Simulation summary

When KCo₃Sn₃ in Pmmn, No. 59 is calculated with DFT (PBE), the cell volume per atom is 19.6 Å³ per atom.
We ran MACE-MPA-0 (machine-learned potential) on PaN (protactinium nitride) in Fm3̄m, No. 225 and found that its cell volume per atom is 15.2 Å³ per atom.
When Fe3Co4PtPd4 in Pmm2 is calculated with EAM (force field), the cell volume per atom is 12.9 Å³ per atom.
When C40 chromium disilicide (pressurized to 4.5 GPa) is calculated with rSCAN, the cell volume per atom is 11.4 Å³ per atom. When CrSi2 (P6422) at ambient pressure is measured, the volume is 12.02 Å³/atom (diffraction).